formula & symmetry & system & theory & remark & result & measured \\
\hline
Zr5Sb3P & P63/mcm & neutral Sb-on-Zr antisite (17-fold site), 36-atom cell, from the pure elements & LDA & doubtful: it includes the strain energy of another functional's geometry & energy of formation 3.47 eV & - \\
SiO2 & Ibam & Re substituting for Si (site 1 of 2), 1 in 12 & B3LYP & - & calculated maximum bandgap in the neighbourhood of the Fermi energy 2.946 eV; calculated ε(lowest unoccupied) − ε(highest occupied) 2.942 eV; net spin magnetisation per cell 1 μB; maximum local spin moment 0.804 μB & SiO2 (P3221): optical gap 8.5 eV (the onset of absorption, not the exciton's peak, at 80 K, by optical absorption, on a single crystal) \\
Ni$_2$AuGa & - & (100) film, about 9 Å thick (on the ordered crystal's own axes), with Pd for the outermost Ni & PBEsol & - & density of states within about 0.2 eV of the Fermi energy 0.492 states/eV per atom & - \\
NiPd5Sn8 & P1 & - & HSE06 & - & calculated band gap 0.00 eV & - \\
monoclinic In$_3$Ga$_3$P$_2$As$_4$ & Pm, No. 6 & - & r2SCAN & - & bulk modulus B$_0$ 68 GPa & - \\
YClBr2 & C2/m & - & r2SCAN+D3(BJ) & - & bulk modulus B$_0$ 11 GPa & - \\
MgHg2SeTe2 & Cm & (010) surface, 4.5 Å film & HISS+SOC & doubtful: it includes the strain energy of another functional's geometry & specific surface energy 0.18 J m-2 & - \\
rhombohedral PtAg$_4$ & R$\bar{3}$m, No. 166 & $\mathrm{Zn_{Ag}}$ (next to 12 Ag), 1 in 28 & r2SCAN & - & density of states within about 0.4 eV of the Fermi energy 0.324 states/eV per atom & - \\
orthorhombic Fr$_2$PtTe$_2$ & Immm, No. 71 & - & DSH & - & calculated maximum bandgap in the neighbourhood of the Fermi energy 2.248 eV; calculated ε(lowest unoccupied) − ε(highest occupied) 2.248 eV & - \\
trigonal Pt$_2$Al$_3$ & P$\bar{3}$m1, No. 164 & $\mathrm{Ga_{Pt}}$, 1 in 18 & OFR2 & doubtful: it includes the strain energy of another functional's geometry & substitution energy 2.67 eV & - \\
tetragonal Cs$_4$Ga$_2$H$_8$ClF & I4/mmm, No. 139 & - & HSE06 & - & volume per atom 24.2 A^3/atom & - \\
tetragonal yttrium tantalate & I4$_1$/amd, No. 141 & - & TASK & doubtful & directional harmonic mean hole mass ⟨1/m$_h$*⟩⁻¹ 2.337 m_0 & - \\
tetragonal Cu$_2$MnGaSe$_4$ & I$\bar{4}$2m, No. 121 & $\mathrm{Vac_{Mn}}$ (q = 0), 32-atom cell, from the pure elements & MACE-MPA-0 (machine-learned potential) & - & energy of formation 1.77 eV & - \\
cubic ScZrRuFe (110) & F$\bar{4}$3m, No. 216 & 11.1 Å film & PBEsol & - & WF 4.17 eV & - \\
hexagonal BeLa$_3$LuS$_7$ & P6$_3$, No. 173 & $\mathrm{Sb_{S}}$ (site 1 of 3), 1 in 14 & r2SCAN & - & substitution energy 3.93 eV & - \\
orthorhombic MnW$_3$Fe$_2$B$_4$ & Amm2, No. 38 & - & r2SCAN & - & total magnetic moment per atom 0.66 μB/atom & - \\
monoclinic IrNiSe$_4$ & C2/m, No. 12 & $\mathrm{Vac_{Se}}$ (q = 0) (next to 2 Ir and 1 Ni), 36-atom cell & HSEsol & - & density of states within about 0.4 eV of the Fermi energy 0.286 states/eV per atom & - \\
orthorhombic In$_3$As$_2$Sb (110) & Cmc2$_1$, No. 36 & 8.6 Å film & HISS & - & calculated minimum direct energy gap 1.822 eV & - \\
Ru2Co3 & - & (001) film, about 13 Å thick ({110} on the underlying cubic axes) & vdW-DF-C09 & - & WF 4.48 eV & - \\
monoclinic Ge$_2$Si & C2, No. 5 & - & LDA & - & calculated minimum direct energy gap 0.761 eV & - \\
rhombohedral Nb$_2$Ta$_3$Al & R$\bar{3}$m, No. 166 & - & r2SCAN & - & density of states within about 0.4 eV of the Fermi energy 0.889 states/eV per atom & - \\
orthorhombic PdNiGeSi & Pmn2$_1$, No. 31 & - & r2SCAN & - & formation energy -0.37 eV/atom & - \\
MgHg2STeSe & Cm & - & LDA & doubtful: it includes the strain energy of another functional's geometry & MgHg$_2$STe$_2$–MgHg$_2$SSe$_2$ mixing energy (P3m1 endmembers as reference) 1.956 meV atom⁻¹ & - \\
tetragonal RhNi$_2$Zn$_3$ (101) & P4/mmm, No. 123 & 5.5 Å film & HSE06 & - & density of states within about 0.2 eV of the Fermi energy 0.320 states/eV per atom & - \\